Task: estimate the DFT (r2SCAN) result for In3S4 (space group Fd-3m) (-1% biaxial strain in the (001) plane).
Answer: cell volume per atom 24.0 Å³ per atom
Experiment gives unstrained In3S4 (Fd-3m) a volume of 22.02 Å³/atom (diffraction).

Q: What does hybrid DFT (HSE06) give for Pt2AgAuGa4 (space group Pm)?
A: The cell volume per atom is 16.8 Å³ per atom.

Task: estimate the r2SCAN+D3(BJ) result for TaW3Se8 (space group Imm2) (+1% uniaxial strain along [100]).
Answer: cell volume per atom 21.0 Å³ per atom

Task: estimate the r2SCAN+rVV10 result for CuN3 (space group I41/amd) (at 8 GPa).
Answer: cell volume per atom 9.7 Å³ per atom

Task: estimate the DFT-PBEsol result for Cr2Mn (space group C2/m).
Answer: cell volume per atom 10.9 Å³ per atom

Q: What does hybrid DFT (HSE06) give for Zr3TiO8 (space group P-43m) (-2.4% biaxial strain in the (001) plane)?
A: The cell volume per atom is 10.5 Å³ per atom.

Q: What does DFT-PBEsol give for Hf3FeRh2 (space group P4/mmm) (-1.2% biaxial strain in the (001) plane)?
A: The cell volume per atom is 16.1 Å³ per atom.

Q: What does MACE-MPA-0 (machine-learned potential) give for Co2V2Se3S3 (space group Pm)?
A: The cell volume per atom is 16.9 Å³ per atom.